Computed values

Au3RbCs2 [P4/mmm] by r2SCAN -> atomic volume 37 Å3/atom
Ag3P2O8 [P21/c] by r2SCAN -> atomic volume 13 Å3/atom
Bi2NpMoO8 [C2/m] by r²SCAN+U -> atomic volume 15 Å3/atom
InHoSrBr6 [P-31c] by r²SCAN+rVV10 -> atomic volume 37 Å3/atom
C8H8OS2 [P-1] by r²SCAN+rVV10 -> atomic volume 10 Å3/atom; vs experiment: volume = 10.56 Å³/atom (123 K, diffraction)
Ti2K2S5 [C2/c] by r2SCAN -> atomic volume 24 Å3/atom
AgNa2AsS4 [I-4] by r²SCAN+rVV10 -> atomic volume 23 Å3/atom
FeNbP [P21/m] by r2SCAN -> atomic volume 13 Å3/atom
RuCu2O5 [C2/m] by r2SCAN -> atomic volume 13 Å3/atom
CsCu3S2 [P-3m1] by r²SCAN+rVV10 -> atomic volume 26 Å3/atom
In5AgSe8 [C2] by r²SCAN+rVV10 -> atomic volume 28 Å3/atom; vs experiment: In5AgSe8 (P-42m): volume = 27.86 Å³/atom (diffraction)
Nb14TaSb [P4/mmm] by r2SCAN -> atomic volume 18 Å3/atom
Ir4MgCa2Ge3 [P-4m2] by r2SCAN -> atomic volume 18 Å3/atom
SnIn2Mg [Cmmm] by r2SCAN -> atomic volume 25 Å3/atom
NiBaGe3 [I4mm] by r2SCAN -> atomic volume 20 Å3/atom
La3Ni4P4O2 [I4/mmm] by r2SCAN -> atomic volume 16 Å3/atom
TaMnRh2 [I4/mmm] by r2SCAN -> atomic volume 15 Å3/atom
RuNa3KO5 [C2/m] by r2SCAN -> atomic volume 14 Å3/atom
Li3LaPo3 [R-3] by r²SCAN+rVV10 -> atomic volume 31 Å3/atom
MoSc2 [P4/nmm] by r2SCAN -> atomic volume 21 Å3/atom
AsTe5 [Cmmm] by r²SCAN+rVV10 -> atomic volume 30 Å3/atom
La2Ni3PtGe4 [P-4m2] by r2SCAN -> atomic volume 18 Å3/atom
Nb3SI4Br3 [P3m1] by r²SCAN+rVV10 -> atomic volume 29 Å3/atom
PuLi3Se3 [R-3] by r2SCAN -> atomic volume 23 Å3/atom